First-principles data

compound; space group; case; functional; remark; result; experiment
ZrSc5Ru8In2; P2/m; -; PBEsol; -; lowest zone-center optical phonon frequency (negative if imaginary) 91.88 cm-1; -
NiO; Fm-3m; (001) plane strained biaxially by +1.6%; revTPSS; not the ground state; "near-Fermi-level density of states (DOS, window half-width ≈ 0.2 eV) 0.186 states/eV per atom; average v_F 2.293 10⁵ m/s; spin polarisation near the Fermi level 29.02 %; largest local spin magnetic moment μ_spin 1.634 Bohr magnetons; E(ε) − E(0) 5.228 meV per atom; mean in-plane stress σ_∥ (positive = tensile) 5.934 GPa"; unstrained NiO (rocksalt (cubic), antiferromagnetic, Fm-3m): ordered moment 1.77 μB (for Ni)
Ta4WCr3N4; Amm2; -; WC; -; calculated VBM–CBM gap 0.0 eV; -
LaIrPdSb2; P4/nmm; -; LDA; -; near-Fermi-level density of states (DOS, window half-width ≈ 0.2 eV) 0.426 states/eV per atom; -
Fe5Pt4Ni; Pmmm; (001) plane strained biaxially by +1.2%; MACE-MPA-0 (machine-learned potential); -; "E(ε) − E(0) 4.070 meV per atom; mean in-plane stress σ_∥ (positive = tensile) 3.975 GPa"; -
LiMgPtSb; F-43m; -; PBEsol; -; "near-Fermi-level density of states (DOS, window half-width ≈ 0.2 eV) 0.123 states/eV per atom; Hill shear modulus 34.31 GPa; aggregate Young's modulus Y (VRH) 91.72 GPa; second-order elastic constant C11 113.2 GPa; second-order elastic constant C12 83.91 GPa; second-order elastic constant C44 59.95 GPa"; -
Mg7S5SeTe; R3m; -; PET-OMat-S (machine-learned potential); -; bulk modulus K 48 GPa; -
W3Si2; P4/mbm; (001) plane strained biaxially by +2%; r2SCAN+SOC; -; mean atomic volume 14 Å3/atom; -
CaMgO4; P21/c; P-1 order with 67% unlike pairs; r²SCAN; -; mean atomic volume 11 Å3/atom; -
scheelite-type LuVO4; I41/a; -2.4% biaxial strain in the (110) plane; HSE06; -; calculated VBM–CBM gap 4.0 eV; unstrained LuVO4 (I41/amd): band gap 3.8 eV (single crystal)
MnTiMoCo; P4mm; -; PET-OMat-S (machine-learned potential); -; formation energy -0.1 eV/atom; -
Pt4SeS5Te2; P1; -; LDA; -; near-Fermi-level density of states (DOS, window half-width ≈ 0.4 eV) 0.259 states/eV per atom; -
BaHfSb2O8; C2/m; fixed BaHfAs2O8 cell; mBEEF; doubtful; harmonic mean of the directional hole effective masses 2.716 m_e; -
NiGe; P2_13; -1% strain applied along the [111] axis; r²SCAN; -; "E(ε) − E(0) 0.616 meV per atom; σ_uniaxial (tensile > 0) -1.454 GPa"; -
Re3Se4Te2; P3m1; at 3 GPa; LDA; -; near-Fermi-level density of states (DOS, window half-width ≈ 0.2 eV) 0.900 states/eV per atom; -
Mg2Cd6S7Se; P3m1; -; TASK; -; m_e* 0.25 m_e; -
InSe; -; sheet, +1.6% uniaxial strain along a shortest lattice vector; r²SCAN; -; electron affinity 4.3 eV; -
Hf3Ga2; P4/mbm; -; r2SCAN+SOC; -; near-Fermi-level density of states (DOS, window half-width ≈ 0.2 eV) 0.993 states/eV per atom; -
Sr2Cu2Al; R-3m; (0001) plane strained biaxially by +1.2%; LDA; -; near-Fermi-level density of states (DOS, window half-width ≈ 0.2 eV) 0.676 states/eV per atom; -
AuBi; P63/mmc; -; WC; -; calculated VBM–CBM gap 0.0 eV; -
PbSrTi2O6; P4/mmm; at 6 GPa; LDA; -; calculated VBM–CBM gap 1.9 eV; Pb0.5Sr0.5TiO3 (alloy): optical gap 3.55 eV (film)
Na2BaNb2O7; I4/mmm; -; TPSS; doubtful: it includes the strain energy of another functional's geometry; formation energy -2.5 eV/atom; -
W3Se4; R-3; -; MACE-MPA-0 (machine-learned potential); without LO-TO splitting; maximum zone-center phonon frequency (no LO-TO splitting) 224 cm-1; -
CoIn2; P6_222; at a pressure of 7.5 GPa; BLYP; -; near-Fermi-level density of states (DOS, window half-width ≈ 0.4 eV) 0.843 states/eV per atom; -
Cd3PbS2Te2; R3m; -; MACE-MPA-0 (machine-learned potential); -; formation energy -0.4 eV/atom; -
NbSn2Se2S4; C2/m; (001) plane strained biaxially by -0.75%; r2SCAN+D3(BJ); -; "near-Fermi-level density of states (DOS, window half-width ≈ 0.2 eV) 0.223 states/eV per atom; E(ε) − E(0) 0.729 meV per atom; mean in-plane stress σ_∥ (positive = tensile) -0.709 GPa"; -
C2H4As4; Cc; -; rVV10; -; m_e* 0.74 m_e; -
Sc4SbTe3; Cmmm; -; PBEsol; -; calculated VBM–CBM gap 0.0 eV; -
Ba2SrAlO; P4/mmm; -; MS-PBEl; -; near-Fermi-level density of states (DOS, window half-width ≈ 0.2 eV) 0.645 states/eV per atom; -
UCoGa; P-62m; (0001) plane strained biaxially by +0.8%; PBEsol; -; strain along the (0001) plane normal -0.751 %; -
KPtO6I; P312; -; MACE-MPA-0 (machine-learned potential); -; formation energy -0.9 eV/atom; -
Cs2PtC6N6; P-31m; -; AM05; doubtful; harmonic mean of the directional hole effective masses 6.121 m_e; -